LDA predicts that a neutral Ba vacancy (site 1 of 3) in Ba4Ta2O9 in P63/m (30-atom cell, from the pure elements) (remark: doubtful: it includes the strain energy of another functional's geometry) has a formation energy E_f of 9.5 eV.
PBE+D3(BJ) gives orthorhombic NaLi5CdBr8 in Immm a conduction-band effective mass of 0.37 mₑ.
MACE-MPA-0 (machine-learned potential) predicts that a neutral O vacancy (site 2 of 4) in Li4SiO4 in P-1 (54-atom cell, from the pure elements) has a formation energy E_f of 6.2 eV.
LDA gives the (010) surface of Ba2SrSi6 in C2/m (4.0 Å film) a work function Φ of 3.3 eV.
PBEsol predicts that the (010) surface of Pb5S3Se2 in Immm (6.1 Å film) has a valence band maximum below the vacuum level of 4.5 eV.
revPBE+D3 gives rhombohedral ordered AlP0.8As0.2 in R3m a conduction-band effective mass of 0.33 mₑ.
revPBE gives the orthorhombic TiIrO4(010) surface in Cmmm (12.9 Å thick film) a theoretical energy gap of 0.0 eV.
PET-OMat-S (machine-learned potential) gives the rhombohedral AgAl3(010) surface in R-3m (5.8 Å thick film) an E_surf of 0.8 J/m².
PBE+D3(BJ) predicts that Ga substituting for Si (site 3 of 5) in SnSi5C6 in P3m1 (20% Ga) has a theoretical HOMO-LUMO gap of 0.000 eV.
HSE06 gives c-boron monophosphide a theoretical smallest valence-to-conduction band gap at the same k-point of 4.332 eV. Measurements on BP (F-43m) find a smallest direct gap of 4.25 eV (film, photo- and electroreflectance).
LDA gives the (110) surface of MgSnS2 in P4/mmm (5.6 Å film) a valence band maximum below the vacuum level of 4.3 eV.
PBEsol gives the cubic elemental rhodium(111) surface in Fm-3m (8.9 Å thick film) a near-Fermi-level density of states (DOS, window half-width ≈ 0.2 eV) of 1.626 states/eV per atom.